Simulation summary

In experiments on GaN (P63mc), the electron affinity is 4.11 eV (n-type). Within DFT-PBEsol, zinc blende GaN(110) (7.9 Å thick film) is found to have an electron affinity of 4.26 eV.

When Nb (Im-3m) is measured, the mean surface energy is 2.21 J/m² (at melting point, in vacuum, zero creep). Within DFT-PBEsol, bcc Nb(110) (11.7 Å thick film) (remark: doubtful: it includes the strain energy of another functional's geometry) is found to have an E_surf of 2.44 J/m^2.

Within DFT-PBE, a S-on-N substitution (site 1 of 6) in ScGaAlN3 (space group No. 156) (5.56% S doping) (remark: doubtful: the moment doesn't fit the electron count, so bands are partly filled on this k-mesh) is found to have a calculated width of the largest electronic gap close to EF of 2.270 eV and a calculated HOMO-LUMO gap of 0.000 eV.

ScGaN2(11-20) (space group No. 156) (10.2 Å thick film) was studied in DFT-PBE, where its ionisation energy equals 4.36 eV.

Within BLYP, the (100) surface of BaMgGe (space group P4/nmm) (11.6 Å film) is found to have a calculated VBM–CBM gap of 0.00 eV.

NaH6Al3Se2O14 (space group R-3m) was studied in DFT-PBE, where its calculated width of the largest electronic gap close to EF equals 3.380 eV and its calculated HOMO-LUMO gap equals 3.380 eV.

Within DFT-PBE, CdInAlO4(11-20) (space group No. 160) (5.0 Å thick film) (remark: doubtful: it includes the strain energy of another functional's geometry) is found to have an E_surf of 1.01 J/m^2.

Within DFT-PBE, NbMn2Al(110) (space group No. 225) (6.4 Å thick film) is found to have an average nearest-neighbour interatomic distance of 2.578 Å, a height difference between the highest and lowest nuclei in the film of 4.369 Å and a minimum interatomic distance of 2.569 Å.

Within DFT-PBEsol, Fe4Pt5Ni7 (space group Cmm2) is found to have an a-axis length of 7.242 Å, a unit-cell parameter b of 7.415 Å, a cell length c of 7.331 Å, a density of 13.58 g/cm³, an average nearest-neighbour interatomic distance of 2.526 Å and a mean Fe–neighbor distance (12 nearest neighbors) of 2.592 Å.

Within hybrid DFT (HSE06), a neutral Si vacancy in TiSiO4 (space group No. 187) (36 atoms/cell) is found to have a calculated width of the largest electronic gap close to EF of 2.399 eV, a calculated HOMO-LUMO gap of 0.928 eV, a total magnetic moment per cell of 4 μ_B and a maximum local spin moment of 0.765 μ_B.

SiGeN2O (space group No. 9) was studied in DFT-PBE, where its mean Ge–neighbor distance (4 nearest neighbors) equals 1.829 Å and its mean Si–neighbor distance (4 nearest neighbors) equals 1.716 Å.

A Ga-on-Si substitution in SiGe (space group No. 164) (1 in every 18 substituted) was studied in DFT-PBE, where its a-axis length equals 3.951 Å, its cell length c equals 6.559 Å, its mean distance between the dopant and its 4 nearest neighbours equals 2.447 Å and its relative change in mean atomic volume equals 0.479 %.

Within DFT-PBE, MgSn2O3(010) (space group No. 11) (8.0 Å thick film) is found to have an electron affinity of 3.17 eV.

Within DFT-PBEsol, MgZnO2(11-20) (space group No. 166) (4.5 Å thick film) is found to have an average nearest-neighbour interatomic distance of 2.006 Å, a height difference between the highest and lowest nuclei in the film of 2.928 Å and a minimum interatomic distance of 1.988 Å.

Within PET-OMAD-S+D3(BJ) (machine-learned potential), a sheet of InTeI (space group P21/c) (1 layer) is found to have a cleavage energy Ecl of 0.40 J/m^2.

Within hybrid DFT (HSE06), a sheet of GeCrTe3 (space group R-3) (1 layer) is found to have an electron affinity of 4.17 eV.

Within DFT-PBEsol, the (100) surface of HfSiO4 (space group Pmn21) (6.0 Å film) is found to have an average nearest-neighbour interatomic distance of 1.745 Å, a height difference between the highest and lowest nuclei in the film of 5.860 Å and a minimum interatomic distance of 1.629 Å.

In experiments on GaSe (P63mc), the band gap is 3.5 eV (film, 1 layer, 77 K, scanning tunnelling spectroscopy). Within HSE06@PBE, an atomically thin sheet of 4H-GaSe (2 ML) is found to have a calculated VBM–CBM gap of 2.20 eV.

Within DFT-PBE, the (111) surface of NaTl-type LiZn (space group Fd-3m) (7.1 Å film) is found to have an average nearest-neighbour interatomic distance of 2.576 Å, a height difference between the highest and lowest nuclei in the film of 6.384 Å and a minimum interatomic distance of 2.551 Å.

Within LDA (VWN), a (10-10)-cut slab of PdTe2 (~10 Å thick, outermost Te replaced by Se) is found to have a mean density of states in a window of roughly ±0.2 eV centred on EF of 0.400 states/eV per atom.

A Ga-on-Al substitution (5-fold site) in Al2O3 (space group No. 160) (1 in every 14 substituted) was studied in DFT (r2SCAN), where its energy of substitution equals 3.53 eV.

Experiment gives NbP (I41md) a band gap of 0 eV (a metal, no gap). NbP (space group No. 187) was studied in DFT-PBE, where its calculated VBM–CBM gap equals 0.00 eV.

Within DFT-PBEsol, Sn substituting for Ti in HfTiS4 (space group P-3m1) (1 in 4) (remark: doubtful: it includes the strain energy of another functional's geometry) is found to have an energy of substitution of 3.56 eV.

zinc blende BP(110) (12.8 Å thick film) was studied in DFT-PBEsol, where its electron affinity equals 5.20 eV.